DFT results

r²SCAN run on Be₃MgS₂Te₂ [R3m] finished: enthalpy of formation = -0.87 eV per atom
PBEsol run on tetragonal Mn₃Ga, +3% uniaxial strain along [100] finished: volume per atom = 12.1 Å³ per atom
PBEsol run on ordered Ga₀.₅Al₀.₅N [R3̄m] finished: lowest zone-center optical phonon frequency (negative if imaginary) = 194.6 cm-1, average electronic part of the relative permittivity = 6.321 [lab value: Ga0.5Al0.5N (alloy, P63mc): electronic permittivity 4.4 (film, in the basal plane, infrared ellipsometry)]
MACE-MPA-0+D3(BJ) (machine-learned potential) run on As2Se3 [C2/m] finished: Hill-averaged shear modulus G_H = 14.70 GPa, isotropic Young's modulus in the Voigt–Reuss–Hill (VRH) scheme = 36.25 GPa, Poisson's ratio (Voigt–Reuss–Hill average) = 0.233 [lab value: As2Se3 (amorphous): shear modulus 7.1 GPa (ultrasonic sound velocity), Poisson's ratio 0.29; As2Se3 (amorphous, glass): Young's modulus 18.3 GPa]